Computed values

Formula; Symmetry; Case; Theory; Result; measured
Co6Hf2ZrSi6; C2/m, monoclinic; Co-site Pt (PtCo) (site 2 of 2), 1 of 12 replaced; r²SCAN; "lattice constant a 14.28 Å; lattice constant b 5.261 Å; lattice constant c 5.495 Å; mean distance from the doped site to its 4 nearest neighbours 2.346 Å; change in volume per atom 1.663 %"; -
V8Pt; -; film, in (101) orientation,, approximately 11 Å thick, {310} in cubic notation; PBEsol; "lattice constant a 8.843 Å; lattice constant b 9.343 Å; mean distance to the nearest neighbour 2.460 Å; height between the outermost atoms 10.06 Å"; -
diarsenic triselenide; C2/m, monoclinic; -; r2SCAN+rVV10; "lattice constant a 13.69 Å; lattice constant b 3.733 Å; lattice constant c 9.494 Å"; a = 13.37, b = 3.73, c = 9.31 Å (powder, diffraction, on the paper's own axes)
LiCd2InTe4; I-42m, tetragonal; In-site Sn (SnIn), 1 of 4 replaced; r²SCAN; "lattice constant a 6.556 Å; lattice constant c 12.88 Å; mean distance from the doped site to its 4 nearest neighbours 2.932 Å; change in volume per atom 0.618 %"; -
Y2Pt3CuGa4; P-4m2, tetragonal; -; r²SCAN; "lattice constant a 4.124 Å; lattice constant c 10.63 Å"; -
Mg2YPd3; P4/mmm, tetragonal; Y-site La (LaY), 1 of 4 replaced; r²SCAN; "lattice constant a 3.300 Å; lattice constant c 9.870 Å; mean distance from the doped site to its 14 nearest neighbours 3.174 Å; change in volume per atom 1.287 %"; -
Ga3Al4P2As5; I-4m2, tetragonal; Al-site Zn (ZnAl) (next to 2 As and 2 P), 1 of 8 replaced; r²SCAN; "lattice constant a 3.963 Å; lattice constant c 39.34 Å; mean distance from the doped site to its 4 nearest neighbours 2.410 Å; change in volume per atom -0.218 %"; -
copper zinc tin sulphide; I-42m, tetragonal; Zn-site Pt (PtZn), 1 of 4 replaced; r²SCAN; "lattice constant a 5.421 Å; lattice constant c 10.81 Å; mean distance from the doped site to its 4 nearest neighbours 2.349 Å; change in volume per atom 0.175 %"; -
Ga2Al2PAs3; Cm, monoclinic; -; HSE06; "lattice constant a 11.26 Å; lattice constant b 7.961 Å; lattice constant c 9.747 Å; β of the conventional cell 125.3 °"; -
ScAgS2; P3m1, trigonal; -; HSE06; "lattice constant a 3.784 Å; lattice constant c 6.779 Å; density 4.286 g/cm³; mean distance to the nearest neighbour 2.518 Å; mean distance from Sc to its 6 nearest neighbours 2.592 Å"; -
LaAuSTe; Pbcm, orthorhombic; S-site As (AsS), 1 of 8 replaced; r²SCAN; "lattice constant a 6.585 Å; lattice constant b 7.805 Å; lattice constant c 8.057 Å; mean distance from the doped site to its nearest neighbour 2.492 Å; change in volume per atom 0.776 %"; -
RbAuZnS2; Cmme, orthorhombic; -; r²SCAN; "lattice constant a 6.074 Å; lattice constant b 13.11 Å; lattice constant c 6.339 Å"; -
MnCuZn6; P4/mmm; -; r²SCAN; "lattice constant a 3.924 Å; lattice constant c 7.027 Å"; -
Pb5Se2Te3; C2/m; Na substituting for Pb (next to 6 Se), 1 in 15; r²SCAN; "lattice constant a 7.791 Å; lattice constant b 4.490 Å; lattice constant c 18.60 Å; mean distance from the doped site to its 6 nearest neighbours 3.122 Å; change in volume per atom -1.248 %"; -
scheelite-type yttrium vanadate; -; Y-site Sb (Sb_Y), 1 of 4 replaced; HSE06; "lattice constant a 5.041 Å; lattice constant c 11.33 Å; mean distance from the doped site to its 8 nearest neighbours 2.449 Å; change in volume per atom 2.155 %"; -
CaCo4Cu3O12; Im-3; -; r²SCAN; lattice constant a 7.142 Å; a = 7.123 Å
Sr2Cu4GeAs3; P-4m2, tetragonal; -; r²SCAN; "lattice constant a 4.247 Å; lattice constant c 10.25 Å"; -
Sr2Pd3CuZn4; P-4m2, tetragonal; Zn-site Al (AlZn) (site 1 of 3), Al doping level: 25%; r²SCAN; "lattice constant a 4.374 Å; lattice constant c 10.24 Å; mean distance from the doped site to its 4 nearest neighbours 2.544 Å; change in volume per atom 0.734 %"; -
MoIr3; P63/mmc, hexagonal; Mo-site Ti (TiMo), 1 of 6 replaced; r²SCAN; "lattice constant a 5.507 Å; lattice constant c 4.397 Å; mean distance from the doped site to its 12 nearest neighbours 2.741 Å; change in volume per atom -0.140 %"; -
MnPtCu2; I-4m2; Pd substituting for Cu (site 1 of 2), 1 in 16; r²SCAN; "lattice constant a 3.787 Å; lattice constant c 7.419 Å; mean distance from the doped site to its 12 nearest neighbours 2.687 Å; change in volume per atom 0.904 %"; -
AgCd2GaTe4; I-42m, tetragonal; -; r²SCAN; "lattice constant a 6.468 Å; lattice constant c 12.60 Å"; -
potassium hexachloromanganate(II); Im-3m, cubic; Cl-site S (SCl), 1 of 18 replaced; r²SCAN; "lattice constant a 8.881 Å; mean distance from the doped site to its nearest neighbour 2.228 Å; change in volume per atom 0.007 %"; -
molybdenum triboride; R-3m, rhombohedral; B-site Al (AlB), 1 of 24 replaced; r²SCAN; "lattice constant a 5.301 Å; lattice constant c 9.372 Å; mean distance from the doped site to its 3 nearest neighbours 2.001 Å; change in volume per atom 3.513 %"; -
Mg3PtPd2; P4/mmm, tetragonal; Pd-site Li (LiPd), Li doping level: 25%; r²SCAN; "lattice constant a 3.146 Å; lattice constant c 9.661 Å; mean distance from the doped site to its 12 nearest neighbours 2.908 Å; change in volume per atom 2.332 %"; -